Calculated properties

ZrVAl6 (P4/mmm, #123) was studied in PBEsol, where its magnetic moment equals 0.2 μB per atom.

Within PBE, HfZrTi2W8 (P3m1, #156) (+2.4% (0001) biaxial strain) is found to have a volume of 18 Å³ per atom.

Within HSE06, ScInN2 (R-3m, #166) is found to have a theoretical smallest direct gap of 3.768 eV.

BaMgBiCl (P4/nmm, #129) was studied in PBEsol, where its volume equals 35 Å³ per atom.

CdHgTe2 (Pmc2_1, #26) was studied in PET-OMAD-S (machine-learned potential), where its formation energy equals -0.3 eV per atom.

Within GFN1-xTB (tight binding), SiGe (P-6m2, #187) (-1.5% (10-10) biaxial strain) is found to have an energy relative to the unstrained cell of 5.047 meV/atom and a mean in-plane stress, positive in tension of -2.325 GPa.

Within mBJ, YSc2InN4 (P4mm, #99) (pressure: 7.5 GPa) is found to have an electron effective mass of 0.40 electron masses.

8H-SiC (under uniaxial strain of +1.6% in the [1-100] direction, other dimensions fixed) was studied in GFN1-xTB (tight binding), where its electron effective mass equals 0.53 electron masses. As measured, unstrained SiC (phase not stated) has an electron mass of 0.6 m_e.

Cu3GeO4 (Cm, #8) was studied in rev-vdW-DF2, where its volume equals 11 Å³ per atom.

chalcopyrite AgGaSe2 (I-42d, #122) (under uniaxial strain of +1.6% in the [100] direction) was studied in PET-OMat-S (machine-learned potential), where its volume equals 26 Å³ per atom. In experiments on unstrained AgGaSe2 (I-42d), the volume is 24.42 Å³/atom (diffraction).

ScAl5N6 (C2/m, #12) (under uniaxial strain of +2% in the [010] direction, other dimensions fixed) was studied in PBEsol (remark: without LO-TO splitting), where its highest zone-center phonon equals 734 cm⁻¹.

rock-salt AgCl (Fm-3m) was studied in PBEsol, where its volume equals 20 Å³ per atom. Measurements on it find a volume of 21.33 Å³/atom (diffraction).

MoSSe (P3m1, #156) was studied in GLLB-SC, where its theoretical band gap equals 0.6 eV. As measured, MoSSe (P3m1) has an optical gap of 1.68 eV (film, 1 layer, photoluminescence).

Within PBE, Fe7Ni (C2/m, #12) is found to have a density of states within about 0.2 eV of the Fermi level of 0.964 states/eV per atom, a spin polarisation near the Fermi level of 9.31 % and a largest spin moment on one atom of 2.273 μB.

Within LDA, quartz-type GeO2 is found to have a volume of 13 Å³ per atom. Experimentally, GeO2 (P3221) has a volume of 13.54 Å³/atom (298 K, diffraction).

Within PBEsol, MnCuCoNi5 (Pmmm, #47) is found to have a magnetic moment of 0.9 μB per atom.

SrRuO3 (Pnma, #62) was studied in PBEsol, where its longest distance from Ru to its first shell of neighbours equals 1.985 Å.

Ru5Rh (P-3m1, #164) (-2.4% (0001) biaxial strain) was studied in AM05, where its volume equals 13 Å³ per atom.

anti-Ruddlesden-Popper Ca4Sb2O (-0.8% (001) biaxial strain) was studied in HSE06@PBE, where its theoretical band gap equals 1.7 eV.

Within r2SCAN, IrPdGe2 (Pmc2_1, #26) is found to have a volume of 16 Å³ per atom.

Within r²SCANh, zinc-blende SnC is found to have a theoretical band gap of 1.6 eV.

Within PET-MAD-S 1.6 (machine-learned potential), W7Mo (P-4m2, #115) (under uniaxial strain of +1% in the [110] direction) is found to have an energy relative to the unstrained cell of 1.357 meV/atom and a uniaxial stress, positive in tension of 2.711 GPa.

RuRhAgAl (F-43m) was studied in PBE (remark: without LO-TO splitting), where its highest zone-center phonon equals 255 cm⁻¹.

Within SCAN, Hf2Zr3TaN6 (P3m1, #156) is found to have a theoretical band gap of 0.0 eV.